Calculated properties

CuAuAl2Te4 in I-4, #82
functional: r2SCAN and r2SCAN+rVV10
ordinary refractive index: 3.069
index of refraction for c-polarized light: 3.039

CdS in P63mc
functional: r2SCAN
ordinary refractive index: 2.335
index of refraction for c-polarized light: 2.338
expt.: CdS (greenockite, P63mc): refractive index 2.529 (at 589 nm, along c); CdS (hexagonal, point group 6mm, P63mc): refractive index 2.501 (single crystal, at 589 nm, in the basal plane)

octalithium silicate in P6_3cm, #185
functional: r2SCAN
ordinary refractive index: 1.617
index of refraction for c-polarized light: 1.625

(ClO2)GeF5 in C222_1, #20
functional: r2SCAN and r2SCAN+rVV10
n (E ∥ a): 1.642
refractive index for light polarized along the b axis: 1.476
index of refraction for c-polarized light: 1.590

ZnInGaTe2Se2 in C2, #5
functional: r2SCAN and r2SCAN+rVV10
refractive index for light polarized along the b axis: 2.763
refractive index with the optical electric field at polar angle 23° from the z-axis and azimuthal angle 180° from the x-axis: 2.795
refractive index with the optical electric field at polar angle 67° from the z-axis and azimuthal angle 0° from the x-axis: 2.818

Ba2GeS5 in Cm, #8
functional: r2SCAN
refractive index with the optical electric field at polar angle 68° from the z-axis and azimuthal angle 0° from the x-axis: 2.193
refractive index with the optical electric field at polar angle 22° from the z-axis and azimuthal angle 180° from the x-axis: 2.238
refractive index for light polarized along the b axis: 2.254

Ga2GeSe in I-42d
functional: r2SCAN
ordinary refractive index: 3.476
index of refraction for c-polarized light: 3.570

La3CuSnSe7 in P6_3, #173
functional: r2SCAN
ordinary refractive index: 2.857
index of refraction for c-polarized light: 2.825

N2H9InP2O8 in Fdd2, #43
functional: r2SCAN
n (E ∥ a): 1.634
refractive index for light polarized along the b axis: 1.620
index of refraction for c-polarized light: 1.616

ZnInAlSe4 in I-4, #82
functional: r2SCAN
ordinary refractive index: 2.498
index of refraction for c-polarized light: 2.493

Sr2MgBiSb in Cmc2_1, #36
functional: r2SCAN and r2SCAN+rVV10
n (E ∥ a): 3.075
refractive index for light polarized along the b axis: 3.017
index of refraction for c-polarized light: 3.002

Ag2CuPO4 in P1, #1
functional: r2SCAN
refractive index with the optical electric field at polar angle 46° from the z-axis and azimuthal angle −145° from the x-axis: 2.124
refractive index with the optical electric field at polar angle 52° from the z-axis and azimuthal angle 74° from the x-axis: 2.186
refractive index with the optical electric field at polar angle 69° from the z-axis and azimuthal angle −33° from the x-axis: 2.274

TeSe3O in P1, #1
functional: r2SCAN and r2SCAN+rVV10
refractive index with the optical electric field at polar angle 77° from the z-axis and azimuthal angle 15° from the x-axis: 2.595
refractive index with the optical electric field at polar angle 87° from the z-axis and azimuthal angle −76° from the x-axis: 2.990
refractive index with the optical electric field at polar angle 13° from the z-axis and azimuthal angle −179° from the x-axis: 3.234

stillwellite-type barium borophosphate
functional: r2SCAN
ordinary refractive index: 1.653
index of refraction for c-polarized light: 1.682

CaCu2SiS4 in I-42m, #121
functional: r2SCAN
ordinary refractive index: 2.510
index of refraction for c-polarized light: 2.415

SrLaGa3O7 in Cmm2, #35
functional: r2SCAN
n (E ∥ a): 1.864
refractive index for light polarized along the b axis: 1.823
index of refraction for c-polarized light: 1.858
expt.: SrLaGa3O7 (melilite, P-421m): refractive index 1.82 (single crystal, at 633 nm, Pr-doped)

Cd3Zn2TeSe4 in Imm2, #44
functional: r2SCAN
n (E ∥ a): 2.610
refractive index for light polarized along the b axis: 2.647
index of refraction for c-polarized light: 2.598

cesium bromate in R3m, #160
functional: r2SCAN
ordinary refractive index: 1.688
index of refraction for c-polarized light: 1.566
expt.: refractive index 1.608 (hexagonal, at 589 nm, in the basal plane), refractive index 1.601 (powder, at 589 nm, along c, grain immersion in white light)

Ca4ZnO5 in I4, #79
functional: r2SCAN
ordinary refractive index: 1.946
index of refraction for c-polarized light: 1.935

Cu2MgSiSe2S2 in C2, #5
functional: r2SCAN
refractive index with the optical electric field at polar angle 38° from the z-axis and azimuthal angle 180° from the x-axis: 2.530
refractive index for light polarized along the b axis: 2.532
refractive index with the optical electric field at polar angle 52° from the z-axis and azimuthal angle 0° from the x-axis: 2.642

ABBF in R3, #146
functional: r2SCAN
ordinary refractive index: 1.517
index of refraction for c-polarized light: 1.443

MgCdTeSe in Cc
functional: r2SCAN
refractive index with the optical electric field at polar angle 70° from the z-axis and azimuthal angle 180° from the x-axis: 2.373
refractive index for light polarized along the b axis: 2.376
refractive index with the optical electric field at polar angle 20° from the z-axis and azimuthal angle 0° from the x-axis: 2.382

K6MgO4 in P6_3mc, #186
functional: r2SCAN
ordinary refractive index: 1.708
index of refraction for c-polarized light: 1.720

WMoS4 in Amm2, #38
functional: r2SCAN
n (E ∥ a): 3.725
refractive index for light polarized along the b axis: 2.306
index of refraction for c-polarized light: 3.695